Calculated properties

According to PBEsol, monoclinic Zr2TiPdSi4 (Pm) (under uniaxial strain of +1.5% in the [001] direction) has a volume of 15.9 Å³ per atom. At the PET-OMat-S (machine-learned potential) level, tetragonal Co3Pt2Pd2 (I4/mmm) shows a bulk modulus of 192 GPa. At the PBE level, a 2D slab of BiSbSe3 shows an electron effective mass of 0.11 electron masses. At the PBE+U level, tetragonal Ba4VRuO8 (P4/mmm) shows a volume of 15.5 Å³ per atom. According to r2SCAN+rVV10, tetragonal Sr2WO4 (I4/mmm) (under 6 GPa) has a volume of 13.6 Å³ per atom. According to HSE06, orthorhombic Au2ZnSnSe4 (Aem2) has a calculated band gap of 0.00 eV. According to GFN1-xTB (tight binding), hexagonal Mo3WS8 (P-6m2) (remark: doubtful: it relaxed to a cell whose proportions differ from the given one's by over 8%) has a hole mass (harmonic mean over directions) of 0.862 m_e, a shear modulus (Hill average) of 27.12 GPa, a Young's modulus (Hill average) of 70.01 GPa, an elastic constant C11 of 162.9 GPa and an elastic constant C12 of 41.55 GPa. At the PBE level, HfN (P63/mmc) (-1.6% uniaxial strain along [0001]) (remark: without LO-TO splitting) shows a highest zone-center phonon of 672 cm⁻¹. At the PBEsol level, trigonal InGa3N3As (P3m1) (under uniaxial strain of +1.2% in the [0001] direction) shows a density of states within about 0.2 eV of the Fermi level of 0.117 states/eV per atom, an energy relative to the unstrained cell of 1.010 meV/atom and a uniaxial stress, positive in tension of 2.135 GPa. At the GFN1-xTB (tight binding) level, trigonal silicon carbide (P3m1) (remark: doubtful: it relaxed to a cell whose proportions differ from the given one's by over 8%) shows a volume of 11.8 Å³ per atom. Experimentally, SiC (24-layer polytype, R3m) has a volume of 10.37 Å³/atom (diffraction). According to WC, tetragonal Cu2PbGeS4 (I-4) (+2.4% biaxial strain in (001), no Poisson relaxation) (remark: doubtful) has an electron effective mass of 0.47 electron masses. According to GFN1-xTB (tight binding), WSSe (P-6m2) (-2% biaxial strain in the (0001) plane) (remark: doubtful) has a hole mass (harmonic mean over directions) of 1.191 m_e. According to LDA+U, cubic perovskite strontium cobaltite (under biaxial strain of -3% in the (001) plane) has a calculated band gap of 0.00 eV. At the PET-OMat-S (machine-learned potential) level, rhombohedral tin carbide (R-3m) shows a volume of 17.0 Å³ per atom. According to LDA, In2Al3SbAs4 (Cm) (remark: doubtful: it includes the strain energy of another functional's geometry) has a formation energy of -0.30 eV per atom. According to SevenNet-l3i5 (machine-learned potential), cubic CoTiAl (F-43m) has a formation energy of 0.22 eV per atom. According to PBE, monoclinic MgAg2SnSe4 (C2/m) has a lattice constant a of 13.25 Å, a lattice constant b of 3.958 Å, a lattice constant c of 6.921 Å, a density of 6.223 g/cm³, a mean distance to the nearest neighbour of 2.758 Å and a β of the conventional cell of 97.27 °. According to LDA, orthorhombic Sn2PbSi (Pmm2) (remark: doubtful) has a density of states within about 0.2 eV of the Fermi level of 0.054 states/eV per atom. According to GW (G0W0 from PBE), monoclinic silicon dioxide (C2/c) has a calculated band gap of 8.89 eV. In the lab, SiO2 (phase not stated) shows a band gap of 9.0 eV (300 K). According to LDA, rhombohedral La2NiZnO6 (R-3) (under uniaxial strain of +3% in the [0001] direction) has a calculated band gap of 0.93 eV. According to MACE-MPA-0+D3(BJ) (machine-learned potential), tetragonal Ca2GaTaN4 (P4mm) has a volume of 13.8 Å³ per atom. At the PBE+D3 level, orthorhombic BaIn2Al2 (Imm2) (remark: doubtful: it includes the strain energy of another functional's geometry) shows a formation energy of -0.30 eV per atom. According to LDA, rhombohedral InAlZnO4 (R3m) has a volume of 11.0 Å³ per atom. At the WC level, a 2D slab of stannous oxide shows an ionization energy of 5.46 eV. According to PBE+D3(BJ), trigonal Al4N3Sb (P3m1) has a calculated band gap of 0.00 eV. At the r2SCAN+D3(BJ) level, orthorhombic AuInF4 (Cmmm) shows a formation energy of -1.86 eV per atom. At the MACE-MPA-0 (machine-learned potential) level, monoclinic InAlN2 (Cm) (+1.6% biaxial strain in (001), no Poisson relaxation) shows an energy relative to the unstrained cell of 6.468 meV/atom and a mean in-plane stress, positive in tension of 4.771 GPa. At the PBEsol level, orthorhombic WV3O8 (Pmmm) shows a magnetic moment of 0.33 μB per atom. At the PBE0@PBE level, rhombohedral Ga3AlO6 (R3) (under biaxial strain of +2% in the (0001) plane) shows a calculated smallest direct gap of 5.015 eV. As measured, Al0.5Ga1.5O3 (alloy, monoclinic beta, C2/m) has a band gap of 5.15 eV (film, XPS energy loss onset). According to r2SCAN, trigonal MoSi3C4 (P3m1) (+6.75% shear, axes [11-20] and [1-100]) has a mean distance to the nearest neighbour of 1.885 Å, a shortest distance from C to its first shell of neighbours of 1.865 Å and a longest distance from C to its first shell of neighbours of 2.118 Å. At the LDA level, Ti2HgO2 (P4mm) (remark: doubtful: it relaxed to a cell whose proportions differ from the given one's by over 8%) shows a formation energy of -1.87 eV per atom. At the PW91 level, delta′-niobium mononitride (P63/mmc) (initially P63/mmc) shows a density of states within about 0.2 eV of the Fermi level of 0.205 states/eV per atom and a mean Fermi velocity of 4.480 10⁵ m/s.